Computed values

Calculations on SnGeSi₄ [I4̄m2, No. 119] (SL with (m, n) = (1, 1)) with PBE0 yield a calculated band gap E_g of 1.60 eV. With rev-vdW-DF2, we obtain for SnPbSTe [Pmm2, No. 25] a calculated band gap E_g of 0.00 eV. With r2SCAN, we obtain for HfZr2MoC2N2 [Cm] (1 + 1 superlattice) a calculated band gap E_g of 0.00 eV. Calculations on Al₂In₂SbAsP₂ [Pmm2, No. 25] (SL with (m, n) = (1, 1)) with HSE06@PBE yield a calculated band gap E_g of 1.05 eV. Calculations on Pd₂AuAgLi₂O₄ [Pmm2, No. 25] (SL with (m, n) = (1, 1)) with HSE06@PBE yield a calculated band gap E_g of 1.36 eV. Calculations on ferroelectric TaLiO₃ with HSE06@PBE yield a calculated band gap E_g of 5.75 eV. In experiments on it, the band gap is 4.7 eV. With GW (G0W0 from PBEsol), we obtain for AlGaB2P4 [P3m1] (1 + 1 superlattice) a calculated band gap E_g of 0.97 eV. With r2SCAN, we obtain for CrSiMo2N4 [P-6m2] (1 + 1 superlattice) a calculated band gap E_g of 0.00 eV. Calculations on a sheet of SnS2 (two layers, parallel, S over S) with PBE+D3(BJ) yield a calculated band gap E_g of 1.48 eV. Calculations on Cd₂SeSO₈ [C2/m, No. 12] (SL with (m, n) = (2, 2)) with PBE0@PBE yield a calculated band gap E_g of 4.55 eV. With HSE06@PBE, we obtain for CsGeI2Br [Pmmm] a calculated band gap E_g of 1.96 eV. Calculations on InYAg₂Te₄ [P222₁, No. 17] (SL with (m, n) = (2, 2)) with LDA yield a calculated band gap E_g of 0.73 eV. With rSCAN, we obtain for PtPdTe4 [P2/m] a calculated band gap E_g of 0.00 eV. With r²SCAN+rVV10, we obtain for WMoN₂ [P3m1, No. 156] (SL with (m, n) = (2, 2)) a calculated band gap E_g of 0.00 eV. With HSE06@PBE, we obtain for Sn₂SiGeC₄ [P4̄m2, No. 115] (SL with (m, n) = (2, 2)) a calculated band gap E_g of 1.97 eV. With HSEsol, we obtain for a 2D slab of GaTe (two monolayers stacked with a 180° twist, tellurium over hollow sites) a calculated band gap E_g of 1.40 eV. With revPBE+D3(BJ), we obtain for PbGePAs [Cm, No. 8] (remark: doubtful) a calculated band gap E_g of 0.00 eV. Calculations on YNbO4 [I-4m2] with HSE06@PBE yield a calculated band gap E_g of 3.75 eV. Measurements on YNbO4 (monoclinic fergusonite, C2/c) find a band gap of 4.56 eV (powder, 300 K, diffuse reflectance). Calculations on LaYO3 [P3m1] (3 + 3 superlattice) with HSE06@PBE yield a calculated band gap E_g of 5.88 eV. Calculations on a 2D slab of SnSe₂ (two monolayers stacked with a 180° twist, selenium above selenium) with HSE06@PBE yield a calculated band gap E_g of 1.33 eV. Calculations on a sheet of GeBiSbTe4 (two layers, parallel, Te over Te) with r²SCAN+rVV10 (remark: doubtful: so small a gap may close between the k-points) yield a calculated band gap E_g of 0.05 eV. With PBE+D3(BJ), we obtain for a 2D slab of GaScS₃ (bilayer, 180° twist, S above subsurface S) a calculated band gap E_g of 0.00 eV. Calculations on a sheet of WS2 (two layers, turned 180°, S over S) with r²SCAN+rVV10 yield a calculated band gap E_g of 1.74 eV. Calculations on RuBiO₃ [R3c, No. 161] with LDA yield a calculated band gap E_g of 0.00 eV. With PBE, we obtain for Nb₂Y₂N₄SeS [P3m1, No. 156] (SL with (m, n) = (2, 2)) a calculated band gap E_g of 0.00 eV. Calculations on AlScCu₂O₄ [P3̄m1, No. 164] (SL with (m, n) = (1, 1)) with PBEsol yield a calculated band gap E_g of 1.89 eV. Calculations on a 2D slab of GaInTe₂ (two monolayers stacked with a 180° twist, tellurium above tellurium) with HSE06@PBE yield a calculated band gap E_g of 1.65 eV. With r²SCAN+rVV10, we obtain for a 2D slab of Zn₂AsBr a calculated band gap E_g of 0.44 eV. With PBE0@PBE, we obtain for LiTaS3 [R3c] a calculated band gap E_g of 1.94 eV. Calculations on BiAgCs₂ [Cmcm, No. 63] with HSE06@PBE yield a calculated band gap E_g of 1.24 eV. With HSEsol, we obtain for a 2D slab of Ga₂SeS (two monolayers stacked with a 180° twist, sulfur over hollow sites) a calculated band gap E_g of 2.44 eV. With PBEsol+D3(BJ), we obtain for SbAsS₂I₂ [Pmc2₁, No. 26] (SL with (m, n) = (2, 2)) a calculated band gap E_g of 1.40 eV.